{"compound": "Zn₂Ge", "space_group": "Fm-3m", "method": "PBEsol", "volume per atom [Å3/atom]": 17}
{"compound": "CuCd2InSe4", "space_group": "Cm", "method": "vdW-DF-C09", "computed Eg [eV]": 0.0, "experiment": "CuCd2InSe4 (alloy, F-43m): band gap 1.05 eV"}
{"compound": "Lu2NiO4", "space_group": "Fmmm", "method": "PBEsol", "volume per atom [Å3/atom]": 11}
{"compound": "Cs₂CeBr₆", "space_group": "P-3m1", "system": "at the lattice parameters of Cs₂CeCl₆", "method": "SG4", "computed Eg [eV]": 1.3}
{"compound": "CaNbVO₆", "space_group": "P1", "method": "Hartree-Fock", "strong-absorption onset (α = 10 μm⁻¹) [eV]": 12.50, "reflectance at 589 nm [%]": 6.265, "real refractive index (589 nm)": 1.668, "k at 589 nm": 0.000, "real refractive index (193 nm)": 1.740, "k at 193 nm": 0.000}
{"compound": "MnFe₃", "space_group": "Pmma", "method": "LDA", "density of electronic states g(E) within roughly 0.4 eV on either side of the Fermi level [states/eV per atom]": 1.320, "spin polarization around the Fermi energy [%]": 31.33, "largest on-site spin moment [μ_B]": 2.055}
{"compound": "Rb₂TiBr₄I₂", "space_group": "C2/m", "method": "r2SCAN", "volume per atom [Å3/atom]": 36}
{"compound": "MgCrF5", "space_group": "C2/c", "system": "spins parallel", "method": "r2SCAN", "magnetic moment [μB per atom]": 0.4}
{"compound": "Ag₂ZnSiTe₄", "space_group": "I-4", "method": "optB88-vdW+U", "hole effective mass mh* harmonically averaged over directions [m_e]": 0.147}
{"compound": "FeCN2", "space_group": "Cmcm", "method": "HSEsol", "largest on-site spin moment [μ_B]": 3.526}
{"compound": "KTlAu₂I₄", "space_group": "I222", "system": "biaxially strained by -1.2% in the (010) plane", "method": "MN12-SX", "computed Eg [eV]": 3.4}
{"compound": "Ba2Fe3O5", "space_group": "Immm", "method": "PBEsol+DMFT", "long-time d-shell moment in the paramagnet (maximum over sites) [μ_B]": 3.864, "maximum short-time (τ = 0) d-shell moment [μ_B]": 3.906}